Simulation summary

B2NP [Pmc21]
functional: SCAN
remark: doubtful: it includes the strain energy of another functional's geometry
ΔE$_f$: -0.46 eV per atom

HgIn$_2$PbI$_2$Cl$_2$ [Cm, monoclinic]
functional: PET-OMat-S+D3(BJ) (machine-learned potential)
ΔE$_f$: -0.85 eV per atom

Ga$_6$P$_3$AsSb$_2$ [P3m1, trigonal]
functional: SG4
theoretical energy separation between the highest filled and lowest empty states: 0.000 eV

PtNi$_2$Ga (100) [I-4m2, tetragonal], 3.7 Å film
functional: r2SCAN meta-GGA
avg. NN distance r$_{NN}$: 2.456 Å
slab thickness d between the centres of the outermost atoms: 1.913 Å
shortest nearest-neighbor distance: 2.412 Å

YGeBi [Cmcm, orthorhombic], neutral yttrium-on-bismuth antisite defect, 30-atom cell
functional: TM
density of states N(E) averaged over approximately E$_F$ ± 0.4 eV: 0.419 states/eV per atom

Ni$_3$Sn [I4/mmm, tetragonal]
functional: r²SCAN+rVV10
ΔE$_f$: -0.13 eV per atom
experiment: Ni3Sn (P63/mmc): formation enthalpy = -93.8 kJ/mol

Sn$_4$SSe$_7$ [Cm, monoclinic], 2D form, 1 layer
functional: SCAN
theoretical E$_g$: 1.07 eV

Y$_3$TaO$_7$ [Cmcm, orthorhombic]
functional: DFT (PBEsol)
theoretical maximum gap around the Fermi energy: 3.526 eV
theoretical energy separation between the highest filled and lowest empty states: 3.526 eV

RbK2OsO4 [I-4m2], (100) surface, 15.8 Å film
functional: DFT (PBEsol)
theoretical E$_g$: 0.00 eV

CuInSe$_2$ (copper indium diselenide) [I-42m, tetragonal]
functional: OFR2
ΔE$_f$: -0.41 eV per atom
experiment: CuInSe2 (I-42d): formation enthalpy = -200 kJ/mol

Ca$_3$Hf$_2$TiIr$_3$Ga$_3$ [Imm2, orthorhombic]
functional: HSE06 hybrid DFT
hole eff. mass (directional harmonic avg.): 0.633 mₑ
Voigt–Reuss–Hill shear modulus: 56.65 GPa
VRH-averaged elastic modulus E: 148.8 GPa
energy of mixing ΔE$_{mix}$ (reference states: CaTiIrGa and CaHfIrGa, both in space group F-43m): -1.819 meV atom⁻¹
Voigt-Reuss-Hill Poisson ratio ν$_{VRH}$: 0.314
polycrystalline P-wave velocity: 4.463 km s⁻¹

Co$_5$Pd$_3$ [I4/mmm, tetragonal]
functional: PET-OMat-S (machine-learned potential)
Voigt–Reuss–Hill shear modulus: 81.95 GPa
VRH-averaged elastic modulus E: 210.2 GPa
elastic constant C$_{11}$: 306.8 GPa
elastic constant C$_{12}$: 64.96 GPa
elastic constant C$_{13}$: 121.1 GPa
elastic constant C$_{33}$: 226.1 GPa

La$_5$Sn$_3$O [P6$_3$/mcm, hexagonal], phosphorus-for-oxygen substitution, 1 in 4
functional: DFT-LDA
remark: doubtful: it includes the strain energy of another functional's geometry
energy of substitution: 3.52 eV

TaW$_3$Mo$_4$ (010) [Immm, orthorhombic], 8.9 Å film
functional: HISS
theoretical E$_g$: 0.00 eV

BaIrGaO6 [P312], (11-20) surface, 10.4 Å film
functional: DFT (PBEsol)
E$_{vac}$ − E$_{VBM}$: 5.65 eV

V2In [I4/mmm], (100) surface, 7.9 Å film
functional: DFT (PBEsol)
electron work function: 3.67 eV

V$_4$Ru$_4$Ni$_5$ [I4/m, tetragonal]
functional: PET-OMat-S (machine-learned potential)
elastic constant C$_{44}$: 120.4 GPa
Voigt-Reuss-Hill Poisson ratio ν$_{VRH}$: 0.326
polycrystalline P-wave velocity: 5.985 km s⁻¹
polycrystalline transverse sound velocity: 3.041 km s⁻¹
Debye temperature Θ$_D$ from the average sound velocity: 437.0 K

TaTi2O6 [P42/mnm], (001) surface, 17.9 Å film
functional: r²SCAN+D3(BJ)-ATM
remark: doubtful
E$_{surf}$: 1.48 J/m²

TaCu$_2$Al [P4/mmm, tetragonal]
functional: WC
density of states N(E) averaged over approximately E$_F$ ± 0.2 eV: 0.487 states/eV per atom
average Fermi velocity: 5.915 10⁵ m/s

Nb$_2$Co$_3$Cu [R-3m, rhombohedral], neutral missing niobium atom, 24-atom cell, from the pure elements
functional: DFT (PBEsol)
remark: doubtful: the cells may be in different spin or electronic states, so their differences needn't come from the stated change
E$_{form}$: 2.46 eV

NaLi$_3$PtO$_4$ [Cm, monoclinic]
functional: MACE-MPA-0 (machine-learned potential)
bulk modulus: 52 GPa

Fe1 Na2 O4 Tl1 [P2/m], Hf_Tl, 1 of 4 replaced
functional: r2SCAN meta-GGA
lattice parameter a: 5.533 Å
unit-cell edge length b: 3.203 Å
c: 5.701 Å
⟨d$_{NN}$⟩ (dopant site, 6-fold coordination): 2.104 Å

YIrSi$_3$ (100) [I4mm, tetragonal], 8.3 Å film
functional: r²SCAN+SOC
density of states N(E) averaged over approximately E$_F$ ± 0.2 eV: 0.387 states/eV per atom

ScFeCo2Sb2 [Pmn21]
functional: BEEF-vdW
remark: doubtful: it includes the strain energy of another functional's geometry
ΔE$_f$: -0.28 eV per atom

Ti$_6$GaN [R-3, rhombohedral]
functional: HSE06 hybrid DFT
theoretical E$_g$: 0.00 eV

Cm$_3$CdO$_4$ [R-3m, rhombohedral], neutral missing cadmium atom, 32-atom cell
functional: r2SCAN meta-GGA
remark: doubtful
density of states N(E) averaged over approximately E$_F$ ± 0.4 eV: 0.267 states/eV per atom
spin polarisation of the electronic states near the Fermi level: -1.01 %

Ti$_6$VCrMn$_8$ [I4/mmm, tetragonal]
functional: HSE06 hybrid DFT
remark: doubtful: the average over energy may be far from the value at the Fermi level itself, and can even change the other way
density of states N(E) averaged over approximately E$_F$ ± 0.4 eV: 0.672 states/eV per atom

Sc$_4$Pd$_2$NiZn (11-20) [R-3m, rhombohedral], 9.2 Å film
functional: HSE03
theoretical E$_g$: 0.00 eV

BaSn3O4 [P-62c], Li substituting for Sn, 1 in 12
functional: DFT (PBEsol)
energy of substitution: 0.25 eV

In$_4$GaAlSb$_6$ [Pmm2, orthorhombic], magnesium-for-indium substitution (site 2 of 4), 1 in 8
functional: HSE06 hybrid DFT
remark: doubtful
energy of substitution: -0.62 eV

NbRuRhAl, (110) film, about 8 Å thick, with Cu for the outermost Al
functional: DFT (PBEsol)
theoretical E$_g$: 0.00 eV

Ca$_3$Ni$_4$Si$_4$ [I-43m, cubic], neutral silicon-on-nickel antisite defect, 33-atom cell
functional: DFT (PBEsol)
density of states N(E) averaged over approximately E$_F$ ± 0.4 eV: 0.468 states/eV per atom